{"formula": "S5SeZn6", "sg": "P31m", "xc": "DFT-HSE06", "calculated band gap [eV]": 3.26}
{"formula": "Ca4ClIN2", "sg": "P-6m2", "case": "P = 4 GPa", "xc": "DFT-PBEsol", "calculated band gap [eV]": 2.08}
{"formula": "F4FeLi", "sg": "Cmmm", "case": "+1.6% [100] uniaxial strain, lateral dimensions fixed", "xc": "DFT-HSE06", "calculated band gap [eV]": 4.62}
{"formula": "CoFI", "sg": "P2_1/m", "xc": "DFT (LDA)", "calculated band gap [eV]": 0.00}
{"formula": "CsCu2Na4RbS4", "sg": "Cmmm", "xc": "DD-RSH-CAM", "calculated band gap [eV]": 4.45}
{"formula": "AsCsTe2", "sg": "R3m", "xc": "DD-r2SCANH", "calculated band gap [eV]": 1.18}
{"formula": "orthorhombic indium vanadate", "case": "+1.6% [100] uniaxial strain, lateral dimensions fixed", "xc": "DD-r2SCANH", "calculated band gap [eV]": 5.82}
{"formula": "Ag7P", "sg": "Fm-3m", "xc": "BLYP", "calculated band gap [eV]": 0.00}
{"formula": "Al5PAsSb3", "sg": "Imm2", "case": "at 3 GPa", "xc": "DFT-r2SCAN", "calculated band gap [eV]": 1.19}
{"formula": "Ca5Pd", "sg": "P-62m", "xc": "DFT-HSE06", "calculated band gap [eV]": 0.00}
{"formula": "MgY2", "sg": "P4/mmm", "xc": "DFT-HSE06", "calculated band gap [eV]": 0.00}
{"formula": "I3KV", "sg": "P6_3/mmc", "xc": "B3LYP", "remark": "not the ground state", "calculated band gap [eV]": 3.60}
{"formula": "Al2CoCu", "sg": "Fm-3m", "case": "with the lattice vectors of IrCuAl2", "xc": "DFT-PBEsol", "calculated band gap [eV]": 0.00}
{"formula": "AgAs2Sc3Se2", "sg": "P-4m2", "case": "with the lattice vectors of AgAl3As2Se2", "xc": "DFT-HSE06", "calculated band gap [eV]": 1.42}
{"formula": "AlMn2Pb", "sg": "I4mm", "case": "with the lattice vectors of Mn2AlGe", "xc": "DFT-r2SCAN", "calculated band gap [eV]": 0.00}
{"formula": "BaIn3Mg", "sg": "I4mm", "xc": "HSEsol", "calculated band gap [eV]": 0.00}
{"formula": "Be3HgS2Se2", "sg": "Pmm2", "case": "biaxially strained by -0.8% in the (001) plane", "xc": "evGW0@r2SCAN", "calculated band gap [eV]": 2.68}
{"formula": "Ge2La2Se", "sg": "R-3m", "case": "with the lattice vectors of La2Ge2Te", "xc": "DFT-PBEsol", "calculated band gap [eV]": 0.00}
{"formula": "AlIn7N4P4", "sg": "P3m1", "xc": "DFT-HSE06", "calculated band gap [eV]": 0.00}
{"formula": "Ag2BGaS2Se2", "sg": "C2", "xc": "DD-r2SCANH", "calculated band gap [eV]": 2.56}
{"formula": "Cr2O8W", "sg": "P-3m1", "case": "with the lattice vectors of WMo2O8", "xc": "DFT-HSE06", "calculated band gap [eV]": 0.00}
{"formula": "TaIrRhZn", "sg": "I-4m2", "case": "-0.75% uniaxial strain along [001]", "xc": "DFT-HSE06", "calculated band gap [eV]": 0.00}
{"formula": "Au4BrClCs6", "sg": "I4/mmm", "xc": "evGW@r2SCAN", "calculated band gap [eV]": 3.48}
{"formula": "Ba2O6TiZr", "sg": "Fm-3m", "case": "+1.5% uniaxial deformation along [111]", "xc": "GLLB-SC", "calculated band gap [eV]": 4.60, "measured": "unstrained Ba2O6TiZr (alloy, Pm-3m): band gap = 3.3 eV (diffuse reflectance)"}
{"formula": "Cs2H5KOZr", "sg": "I4mm", "case": "+1% [100] uniaxial strain, lateral dimensions fixed", "xc": "DD-RSH-CAM+SOC", "calculated band gap [eV]": 4.75}
{"formula": "BiCuO4", "sg": "Cmmm", "case": "+0.5% biaxial strain in the (001) plane", "xc": "DFT-r2SCAN", "calculated band gap [eV]": 0.00}
{"formula": "HfSi5C6", "sg": "R3", "case": "+3% biaxial strain in the (0001) plane, other dimensions held", "xc": "evGW@r2SCAN", "calculated band gap [eV]": 2.38}
{"formula": "ordered Hf0.5Zr0.5C", "sg": "Pmmn", "xc": "DFT-HSE06", "calculated band gap [eV]": 0.00}
{"formula": "AlCd4InSi2Sr2", "sg": "C2", "xc": "HISS", "calculated band gap [eV]": 0.00}
{"formula": "rutile hafnium oxide", "xc": "DFT-HSE06", "calculated band gap [eV]": 5.65, "measured": "HfO2 (amorphous): band gap = 5.7 eV (electron energy loss spectroscopy)"}
{"formula": "Sc3In2N5", "sg": "I4/mmm", "xc": "DFT-r2SCAN", "calculated band gap [eV]": 0.85}
{"formula": "barium zinc oxysulfide", "sg": "P6_3mc", "xc": "DD-RSH-CAM", "calculated band gap [eV]": 4.53, "measured": "BaZnOS (Cmcm): band gap = 3.9 eV (powder, diffuse reflectance)"}